Calculated properties

## AgFe (space group R3̄m), +1.6% biaxial strain in the (10-10) plane
r²SCAN results
magnetic moment per atom: 1.50 Bohr magnetons per atom

## tetragonal cadmium diphosphide
HSE06@PBE results
calculated Eg: 2.16 eV
experimental value: band gap = 2.02 eV (single crystal, 293 K)

## zirconium diselenide, sheet, +1.5% uniaxial strain in its plane, at right angles to a shortest lattice vector
HSE06@PBE results
calculated smallest direct gap: 2.031 eV

## FeCoNi2 (space group P-3m1)
PET-OMat-S (machine-learned potential) results
remark: without LO-TO splitting
highest-frequency Γ mode without LO–TO splitting: 286 cm⁻¹

## thallium bismuth selenide (space group R3̄m)
SevenNet-l3i5 (machine-learned potential) results
remark: without LO-TO splitting
highest-frequency Γ mode without LO–TO splitting: 138 cm⁻¹

## cubic potassium hexabromorhenate(IV) (space group Fm3̄m), +1% biaxial strain in the (111) plane
GGA-PBE results
remark: not the ground state
unit-cell parameter a: 10.69 angstrom
volumetric mass density: 4.040 g/cm^3
⟨dNN⟩: 2.801 angstrom
minimum distance from K to its nearest neighbors: 3.742 angstrom
longest K–neighbour distance in the first coordination sphere: 3.805 angstrom
out-of-plane strain normal to (111): -0.694 %
experimental value: unstrained K2ReBr6 (J1_1 type, Fm-3m): density = 4.4 g/cm³ (X-ray density); unstrained K2ReBr6 (K2PtCl6 type, Fm-3m): a = 10.44 Å

## LiF (space group Fm-3m)
r²SCAN results
average volume per atom: 8.2 Å³ per atom
experimental value: volume = 8.17 Å³/atom (diffraction)

## MoWS₂Se₂ (space group Cm)
HSE06@PBE results
calculated smallest direct gap: 1.809 eV
experimental value: MoWS2Se2 (alloy, P63/mmc): optical gap = 1.74 eV (nanostructure, UV-Vis absorbance)

## Zn₅S₄Se (space group R3m)
GGA-PBEsol results
conduction-band effective mass: 0.15 m_0

## CuPtTi₂ (space group P4mm)
MACE-MPA-0 (machine-learned potential) results
Hill-averaged shear modulus GH: 62.03 GPa
VRH-averaged elastic modulus E: 163.8 GPa
single-crystal elastic constant C11: 191.2 GPa
single-crystal elastic constant C12: 146.6 GPa
single-crystal elastic constant C13: 119.6 GPa
single-crystal elastic constant C33: 216.6 GPa

## boron phosphide (space group P6₃/mmc)
rev-vdW-DF2 results
average volume per atom: 16.0 Å³ per atom
experimental value: BP (F-43m): volume = 11.77 Å³/atom (diffraction)

## Zn₅CdO₆ (space group P3m1), at 16 GPa
PET-OMat-S (machine-learned potential) results
average volume per atom: 11.8 Å³ per atom

## ZnCdMgO₃ (space group Cm), -1.5% biaxial strain in the (001) plane
GGA-PBE results
strain energy: 2.856 meV atom⁻¹
mean in-plane normal stress in the tension-positive convention: -2.115 GPa

## TaNbC2 (space group Pmm2)
r²SCAN results
calculated Eg: 0.00 eV

## Cr₃Zr₄N₇ (space group C2/m), -3% uniaxial strain along [100], other dimensions held
GGA-PBEsol results
mean density of states in a window of roughly ±0.4 eV centred on EF: 0.344 states/eV per atom
spin polarisation near the Fermi level: -5.65 %
largest local spin magnetic moment μ_spin: 2.444 Bohr magnetons
strain energy: 16.33 meV atom⁻¹
uniaxial stress σ (positive in tension): -16.99 GPa

## BaCaZr2O6 (space group I-42m)
GGA-PBEsol results
average volume per atom: 13.7 Å³ per atom